Crystal, Symmetry, System, Method, Remark, Result, experiment
Al2TeSe, -, 2D sheet, DFT (LDA), -, electron affinity (EA) 3.86 eV, -
InGaSe2Te, No. 156, -, DFT-r2SCAN, doubtful: it includes the strain energy of another functional's geometry, enthalpy of formation -0.45 eV/atom, -
Ti (titanium), No. 229, at 10 GPa, DFT-PBE, -, volume per atom 15.9 Å³/atom, "Ti (Im-3m) at ambient pressure: volume 17.68 Å³/atom (298 K, diffraction)"
SnGeN2, No. 46, (001) in-plane biaxial strain of -0.5%, DFT-PBE, -, volume per atom 14.2 Å³/atom, -
RbV2O5, No. 59, -, DFT-r2SCAN, -, density ρ 3.580 g/cm^3; mean nearest-neighbor separation 1.880 Å; a-axis lattice constant 3.682 Å; b-axis lattice constant 11.06 Å; c-axis lattice parameter 6.089 Å; average Rb-site bond length (8 nearest neighbors) 2.966 Å, -
NbFeCoSi, No. 216, +3% [110] uniaxial strain, DFT-PBEsol, -, total magnetic moment per atom 0.49 Bohr magnetons per atom, -
LaYGeI2, -, "2D sheet, ε_biax = +0.75% in plane", DFT-PBE, -, hole effective mass (harmonic mean over directions) 0.503 m0; total energy per atom referenced to zero strain 0.793 meV per atom; mean in-plane 2D stress (positive = tensile) 0.569 N/m, -
hexagonal La2O2S, P-3m1, +2.4% biaxial strain in the (10-10) plane, DFT-PBEsol, without LO-TO splitting, highest-frequency Γ mode without LO–TO splitting 389 cm-1, -
RuCoAl2, No. 123, (001) in-plane biaxial strain of -1.6%, DFT-PBEsol, -, volume per atom 12.1 Å³/atom, -
Ta3Mn3Sb2, No. 25, (010) in-plane biaxial strain of +2.4%, DFT-PBE, -, a-axis lattice constant 5.197 Å; b-axis lattice constant 5.137 Å; c-axis lattice parameter 5.165 Å; density ρ 11.45 g/cm^3; mean nearest-neighbor separation 2.631 Å; shortest Sb–neighbor distance in the first coordination shell 2.763 Å, -
Na4HgTl3, P-4m2, -, PET-OMAD-S (machine-learned potential), -, min. optical phonon freq. at Γ (imag. as negative) 15.33 cm-1, -
HfTi2NbN4, No. 10, at 12 GPa, PW91, -, computed band-gap energy 0.00 eV, -
Ni6BPb2, P-62m, -, MACE-MPA-0 (machine-learned potential), -, Voigt–Reuss–Hill shear modulus 8.03 GPa; modulus of elasticity (Hill average) 23.45 GPa; second-order elastic constant C11 115.1 GPa; second-order elastic constant C12 114.2 GPa; second-order elastic constant C13 78.23 GPa; second-order elastic constant C33 122.6 GPa, -
Ca2AuAs, No. 225, "(110)-plane biaxial strain: +3%, cell clamped out of plane", DFT-PBEsol, -, mean nearest-neighbor separation 3.126 Å; shortest Au–neighbor distance in the first coordination shell 3.131 Å; longest Au bond length in the first coordination shell 3.185 Å, -
AuAg2Bi2, No. 64, at 1 GPa, DFT-r2SCAN, -, volume per atom 23.2 Å³/atom, -
Nb5CN4, No. 187, -, DFT-PBEsol, -, electronic DOS in a window of about ±0.2 eV centered on the Fermi energy 0.297 states/eV per atom, -
face-centered cubic copper, -, -, DFT-PBEsol, -, electronic DOS in a window of about ±0.2 eV centered on the Fermi energy 0.311 states/eV per atom; mean Fermi velocity ⟨vF⟩ 10.67 10⁵ m/s, -
ZrW3Si8, Amm2, -, MS2, -, electronic DOS in a window of about ±0.4 eV centered on the Fermi energy 0.421 states/eV per atom, -
Cd4ZnO5, R-3m, "+1.6% biaxial strain in the (0001) plane, other dimensions held", DFT (LDA), -, total energy per atom referenced to zero strain 6.736 meV per atom; half-trace of the in-plane stress tensor (compression negative) 5.400 GPa, -
CSi3, No. 156, -, GFN1-xTB (tight binding), -, volume per atom 16.3 Å³/atom, -
B20 CoGe, P213, -, DFT (LDA), -, volume per atom 11.6 Å³/atom, -
chalcopyrite zinc germanium arsenide, -, (001) in-plane biaxial strain of +3%, DFT-PBEsol, -, total energy per atom referenced to zero strain 11.96 meV per atom; half-trace of the in-plane stress tensor (compression negative) 2.807 GPa, -
Ge3Si3N8, Pm, -2% biaxial strain in the (001) plane, PBE+D3(BJ), doubtful, hole effective mass (harmonic mean over directions) 7.888 m0, -
Tl2SrPbI6, No. 12, (001) in-plane biaxial strain of -3%, DFT-PBEsol, -, volume per atom 39.2 Å³/atom, -
Y2O2Te (yttrium oxytelluride), No. 139, "(001)-plane biaxial strain: +2%, cell clamped out of plane", HSE06@PBE, -, computed min. direct gap 2.984 eV, -
Ca2Ni6P5, No. 139, at 6 GPa, DFT-PBEsol, -, ΔV/V0 -3.721 %, -
NiSb2O6 (nickel antimonate), No. 162, fixed NiAs2O6 cell, DFT-PBE, -, total magnetic moment per atom 0.22 Bohr magnetons per atom, -
In3ScO6, No. 155, -, DFT-PBEsol, -, computed band-gap energy 1.89 eV, -
PbSi3C3Sn, No. 156, -, rVV10, -, density ρ 5.924 g/cm^3; mean nearest-neighbor separation 2.081 Å; a-axis lattice constant 3.161 Å; c-axis lattice parameter 14.46 Å; mean distance between the Pb site and its first-shell neighbors 2.842 Å, -
WMoSe4, Pmmn, -3% uniaxial strain along [001], PET-OMAD-S+D3(BJ) (machine-learned potential), -, total energy per atom referenced to zero strain 10.37 meV per atom; uniaxial stress σ (positive in tension) -5.961 GPa, -
PdAuSn8, C222, -2% biaxial strain in the (001) plane, DFT-PBE, doubtful, total energy per atom referenced to zero strain 7.367 meV per atom, -
Mn2CoP, I-4, -, DFT-PBE, -, total magnetic moment per atom 1.52 Bohr magnetons per atom, -